Simulation summary

formula, space group, case, functional, remark, result, observed
SrGa2In2, Imm2, -1.6% biaxial strain in the (010) plane, SevenNet-l3i5 (machine-learned potential), -, strain energy per atom 1.405 meV/atom; mean in-plane stress (negative in compression) -0.557 GPa, -
Sn₃Na, Pm3̄m, -, MACE-MPA-0 (machine-learned potential), -, atomic volume 26.6 Å³/atom, -
InCdAlO₄, R3m, under 7.5 GPa, PET-OMat-S (machine-learned potential), -, atomic volume 12.1 Å³/atom, -
GaInN₂, P3m1, under 6 GPa, HSE06@PBE, -, calculated Eg 1.38 eV, "In0.5Ga0.5N (alloy, wurtzite, P63mc): band gap = 1.75 eV (film, 295 K, optical absorption)"
antiperovskite InSc₃N, -, biaxially strained by -4.5% in the (001) plane, PBE, -, lowest ω_opt(Γ) (< 0 if imaginary) 154.2 cm^-1, -
AlInSb₂, P4̄m2, uniaxial strain ∥ [001]: +1.6%, PET-MAD-S 1.6+D3(BJ) (machine-learned potential), without LO-TO splitting, top zone-centre optical mode 314 cm^-1, -
ZrHf₃S₆Se₂, Cm, biaxially strained by +2.4% in the (100) plane, PBE0@PBE, -, calculated lowest direct band-gap energy E_dir 2.337 eV, -
NiCoW₂, Pmmm, -, PBE, -, electronic DOS in a window of about ±0.2 eV centered on the Fermi energy 0.735 states/eV per atom; average vF 3.746 10⁵ m/s, -
BaNi2PAs, P4mm, spins ferromagnetic, WC, -, maximum spin magnetic moment on a single atom 0.224 μB, -
hexagonal close-packed ruthenium, -, shear strain of +1.12% between the [0001] and [11̄00] directions, EAM (force field), -, lowest ω_opt(Γ) (< 0 if imaginary) 159.0 cm^-1, -
Sn₃AlV₁₂, Pmmm, under 20 GPa, r²SCAN, -, unit-cell edge length a 4.766 Å; unit-cell edge length b 4.773 Å; c-axis length 9.428 Å; theoretical density 7.700 g cm⁻³; mean nearest-neighbour (NN) spacing 2.401 Å; shortest center-to-vertex distance in the V coordination polyhedron 2.204 Å, -
ZrAl₂PbO₆, R32, -, SevenNet-0+D3(BJ) (machine-learned potential), -, atomic volume 10.5 Å³/atom, -
ZnCd₅O₆, P3̄m1, biaxially strained by +3% in the (0001) plane, PBEsol+D3, -, strain energy per atom 13.31 meV/atom; mean in-plane stress (negative in compression) 5.644 GPa, -
Al₂Ru₃Nb, Cmmm, uniaxial strain ∥ [001]: +1.2%, MACE-MPA-0 (machine-learned potential), -, atomic volume 14.6 Å³/atom, -
CuZr, Pm-3m, -, r²SCAN, doubtful, maximum spin magnetic moment on a single atom 0.418 μB, -
MgZnO2, R3m, -0.8% biaxial strain in the (0001) plane, HSE06@PBE, -, calculated lowest direct band-gap energy E_dir 3.479 eV, "MgZnO2 (alloy, P63mc): band gap = 4.5 eV (film)"
TaZr₂HfO₈, P4̄m2, biaxially strained by -1% in the (100) plane, LDA, doubtful, electronic DOS in a window of about ±0.4 eV centered on the Fermi energy 0.299 states/eV per atom, -
NaSnP, P63mc, +3% biaxial strain in the (10-10) plane, GW (G0W0@PBE), -, calculated Eg 0.87 eV, "unstrained NaSnP (P63mc): band gap = 0.95 eV (powder, diffuse reflectance)"
bismuth telluride, R3̄m, biaxially strained by +1.5% in the (0001) plane, GFN1-xTB (tight binding), -, strain energy per atom 1.807 meV/atom; mean in-plane stress (negative in compression) 0.636 GPa, -
SnPb₄Te₅, C2/m, biaxially strained by +1% in the (100) plane, PBEsol, -, strain energy per atom 1.419 meV/atom; mean in-plane stress (negative in compression) 0.701 GPa, -
CrZr₁₀Sb₅, I422, "uniaxial [110] strain of +2%, laterally clamped", PBEsol, -, "electronic DOS in a window of about ±0.4 eV centered on the Fermi energy 0.852 states/eV per atom; strain energy per atom 5.917 meV/atom; σ (uniaxial, tension positive) 4.476 GPa", -
monoclinic InSe, C2/m, -, PBE+D3(BJ), -, effective mass of electrons 0.20 m_e, InSe (phase not stated): electron mass = 0.143 m_e
Mo₂WTiSi₈, I4̄m2, -, PBEsol, -, enthalpy of formation -0.54 eV per atom, -
antimony telluride, R3̄m, -, PBE+D3(BJ), -, theoretical density 6.612 g cm⁻³; mean nearest-neighbour (NN) spacing 3.035 Å; unit-cell edge length a 4.274 Å; c-axis length 29.82 Å; ⟨d⟩ from the Sb site to its 6 NNs 3.079 Å, "density = 6.5 g/cm³ (rhombohedral), a = 4.267, c = 30.451 Å (Bi2Te3-type rhombohedral, 300 K, hexagonal setting, neutron powder diffraction)"
AgAuTe₄, P2/c, uniaxial strain ∥ [010]: -0.75%, PBEsol, -, calculated Eg 0.00 eV, "unstrained AgAuTe4 (P2/c): band gap = 0 eV (metallic, no gap)"
WVO4, P2/m, -, r²SCAN, -, net spin moment 0.00 Bohr magnetons per atom, -
AlCuCoRu, F4̄3m, -, PBEsol, -, unit-cell edge length a 5.786 Å; theoretical density 8.592 g cm⁻³; mean nearest-neighbour (NN) spacing 2.505 Å, -
ZnCdMg₂Te₄, P3m1, "P3m1 ordered phase, 40% dissimilar pairs", LDA, -, atomic volume 31.7 Å³/atom, -
CuNiCo, Imm2, shear strain of +1.2% between the [010] and [100] directions, PBEsol, -, mean nearest-neighbour (NN) spacing 2.447 Å; shortest center-to-vertex distance in the Cu coordination polyhedron 2.449 Å; maximum distance from Cu to its first-shell neighbors 2.498 Å, -
silver indium telluride, P4̄m2, -, r²SCAN, doubtful, longitudinal sound velocity vl (polycrystalline) 3.203 km/s, "AgInTe2 (diamond-like, I-42d): longitudinal speed of sound = 3.159 km/s (ceramic, ultrasonic resonance interference)"
CoFe2O4, F-43m, -, PBEsol, -, calculated Eg 0.00 eV, -
PbSnO₂, Cmc2₁, -, LDA, -, effective mass of electrons 0.25 m_e, -